Calculations on Mg_V in α-V2O5 (12.5% Mg-doped) with DSH (remark: doubtful: the cell's symmetry or starting geometry may have kept it from a lower structure) yield a theoretical widest gap in the density of states around EF of 2.386 eV, a theoretical gap between the highest occupied and lowest unoccupied levels of 2.386 eV, a total spin moment ms of the cell of 3 Bohr magnetons and a largest on-site spin moment of 1.923 Bohr magnetons. Experimentally, undoped V2O5 (Pmmn) has an optical gap of 2.31 eV (powder, diffuse reflectance).
With rVV10, we obtain for CoPt2Al4 (space group R-3m, no. 166) a density of states within about 0.4 eV of the Fermi energy of 0.258 states/eV per atom.
With r2SCAN, we obtain for Sr2NbO4 (space group I4/mmm, no. 139) a lattice parameter a of 4.021 angstrom and a cell parameter along the c axis of 12.64 angstrom.
Calculations on Cu2CrGaO4 (space group C2/m, no. 12) with HSE06 yield a theoretical widest gap in the density of states around EF of 2.856 eV, a theoretical gap between the highest occupied and lowest unoccupied levels of 2.856 eV and a largest on-site spin moment of 2.612 Bohr magnetons. Experimentally, CuGa0.5Cr0.5O2 (alloy, rhombohedral delafossite, R-3m) has a band gap of 2.79 eV (film, 300 K, UV-Vis transmittance).
Calculations on W substituting for Al in rhombohedral LaAlO3 (space group R-3c) (1 in 8) with MS-PBEl yield a total spin moment ms of the cell of 3.001 Bohr magnetons.
With r2SCAN, we obtain for the (001) surface of Sc8Ta (space group I4/mmm) (6.7 Å film) a density of states within about 0.2 eV of the Fermi energy of 1.845 states/eV per atom.
Calculations on a neutral Pd-on-Bi antisite in Mg2PdBi (space group P4/mmm) (32-atom cell) with r2SCAN+SOC yield a density of states within about 0.4 eV of the Fermi energy of 0.329 states/eV per atom.
With PBEsol, we obtain for a neutral N interstitial in Ta8W (space group I4/mmm) (27-atom cell, W-rich) an energy of formation of -2.7 eV.
With HSEsol, we obtain for a neutral Ge vacancy (site 7 of 8) in Ti2PtPdGe2 (space group Pm) (48-atom cell) (remark: doubtful) a total spin moment ms of the cell of 0.500 Bohr magnetons and a largest on-site spin moment of 0.263 Bohr magnetons.
Calculations on P_As (site 3 of 5) in In2Ga6As5Sb3 (space group P3m1, no. 156) (substituted fraction x = 1/15) with r2SCAN+D3(BJ) (remark: doubtful: it includes the strain energy of another functional's geometry) yield a substitutional energy of 0.1 eV.
With r2SCAN+SOC, we obtain for the (100) surface plane of PtIn5 (space group P21/m, no. 11) (t_film = 12.5 Å) a density of states within about 0.4 eV of the Fermi energy of 0.393 states/eV per atom.
With HSE06, we obtain for the (0001) surface plane of Au2Sn3 (space group P63/mmc, no. 194) (t_film = 6.6 Å) (remark: doubtful: it includes the strain energy of another functional's geometry) a surface formation energy of 0.6 J/m².
Calculations on Sr5CaSeTe5 (space group Cm, no. 8) with r2SCAN yield a ΔEf of -2.1 eV per atom.
With HSE06, we obtain for the (11-20) surface plane of YAlCO (space group R-3m, no. 166) (t_film = 3.4 Å) a surface formation energy of 1.5 J/m².
With PBEsol, we obtain for MnFe3CoNi (space group P4mm, no. 99) (remark: doubtful) a bulk modulus K of 202 GPa.
Calculations on Y_Ca in Ca2Cu3O5 (space group Cmmm, no. 65) (substituted fraction x = 1/8) with PBEsol yield a substitutional energy of -2.0 eV.
Calculations on the (100) surface plane of Ac4CoCl5 (space group Immm, no. 71) (t_film = 8.0 Å) with r2SCAN yield an average distance from each atom to its closest neighbor of 2.860 angstrom, a geometric slab thickness excluding atomic radii of 6.678 angstrom and a minimum distance between any two atoms of 2.581 angstrom.
Calculations on Ca_Al^{×} (site 2 of 3) in Ca2YAl9 (space group R-3m, no. 166) (48-atom supercell) with PBEsol yield a density of states within about 0.4 eV of the Fermi energy of 0.431 states/eV per atom.
With PBEsol, we obtain for v_Mg^{×} (next to 12 Mg) in Mg14SiSb (space group P-6m2, no. 187) (32-atom supercell) a density of states within about 0.4 eV of the Fermi energy of 0.395 states/eV per atom.
With PBE0, we obtain for N_O (next to 1 Zr) in SrLa2ZrO6 (space group R3, no. 146) (16.7% N-doped) a theoretical gap between the highest occupied and lowest unoccupied levels of 2.762 eV, a total spin moment ms of the cell of 1 Bohr magnetons and a largest on-site spin moment of 0.548 Bohr magnetons.
With r2SCAN, we obtain for Ga6P3As2Sb (space group Cm, no. 8) a lattice parameter a of 13.23 angstrom, a unit-cell parameter b of 3.987 angstrom and a cell parameter along the c axis of 11.27 angstrom.
Calculations on the (100) surface of D022 VPt3 (space group I4/mmm) (3.8 Å film) with PBEsol yield an average distance from each atom to its closest neighbor of 2.516 angstrom, a geometric slab thickness excluding atomic radii of 2.289 angstrom and a minimum distance between any two atoms of 2.478 angstrom.
Calculations on the (001) surface plane of CsAuTe (space group Pmma, no. 51) (t_film = 21.8 Å) with HSE03+SOC (remark: doubtful: it includes the strain energy of another functional's geometry) yield a surface formation energy of 0.1 J/m².
Calculations on Nb5Cr4Fe (space group P4/mmm) with PBEsol yield an average volume per atom of 14 Å³ per atom.
With HSE06, we obtain for MoCuAl4 (space group P4/mmm, no. 123) (remark: doubtful: it includes the strain energy of another functional's geometry) a ΔEf of 0.1 eV per atom.
With HSE06, we obtain for the (010) surface plane of CsPdBr3 (space group C2/m, no. 12) (t_film = 5.4 Å) an electron affinity χ of 4.1 eV.
Calculations on Al2WO6 (space group P-31m, no. 162) with HSE06 yield a theoretical E_gap of 3.8 eV.
With OFR2, we obtain for Rh5PdSe8 (space group I-4m2, no. 119) a density of states within about 0.4 eV of the Fermi energy of 0.553 states/eV per atom.
With HSEsol, we obtain for Ta6SnAu (space group Pm-3, no. 200) a theoretical E_gap of 0.0 eV.
With r2SCAN, we obtain for Mg_Si^{×} in Mg3Y3CuSi2 (space group P-62m, no. 189) (27-atom supercell) a density of states within about 0.4 eV of the Fermi energy of 0.407 states/eV per atom.
With LDA, we obtain for Fe_Rh in Mg4RhCu3 (space group P4/mmm, no. 123) (substituted fraction x = 1/4) (remark: doubtful: it includes the strain energy of another functional's geometry) a substitutional energy of 2.3 eV.
With r2SCAN, we obtain for the (110) surface of HfTi4MoN6 (space group C2/m) (8.6 Å film) a density of states within about 0.2 eV of the Fermi energy of 0.443 states/eV per atom.